Calculated properties

According to HSEsol, cubic PbTiO3 (Pm-3m) has a calculated smallest direct gap of 2.656 eV. At the HSEsol level, an isolated sheet of SnSe shows a calculated smallest direct gap of 3.107 eV. At the HSE03 level, α-quartz GeO2 (P3221) shows a calculated smallest direct gap of 4.893 eV. Experimentally, it has a band gap of 6.6 eV (hexagonal, quartz type). According to PBE0@PBE, NaH2AlCO5 (Imma) has a calculated smallest direct gap of 8.131 eV. According to HSE06 hybrid DFT, an isolated sheet of Mo2S3Se has a calculated smallest direct gap of 2.148 eV. According to HSE06@PBE, ZnAgLaAs2 (P3m1) ([1-100], [0001] shear strain component = +1.8%) has a calculated smallest direct gap of 0.699 eV. According to HSE06@PBE, NbTaLi2O6 (R3) ([11-20], [0001] shear strain component = +2.25%) has a calculated smallest direct gap of 5.468 eV. At the DFT (PBEsol) level, Al2GaScO6 (R3) shows a calculated smallest direct gap of 4.681 eV. According to HSE03, pyrophanite (TiMnO3) has a calculated smallest direct gap of 3.174 eV and a largest spin moment on one atom of 4.517 μB. When it is measured, the ordered moment is 4.55 μB (powder, for Mn, 4.2 K, neutron diffraction). According to HSE06@PBE, AlAgSeTe (Cc) (-2.4% biaxial strain parallel to (001)) has a calculated smallest direct gap of 1.970 eV. According to DFT-LDA, BiSbSeTe2 (R3m) ([0001] axis strained uniaxially by +1.2%) (remark: doubtful: the gap is so narrow that the bands may be crossed or inverted) has a calculated smallest direct gap of 0.116 eV. According to non-SCC DFTB+LJ (tight binding), h-BN (-2.4% strain along the [1-100] axis, no transverse cell relaxation) has a calculated smallest direct gap of 3.436 eV. As measured, BN (hexagonal (layered), P63/mmc) has a smallest direct gap of 6.42 eV (film, 300 K, photocurrent excitation spectroscopy).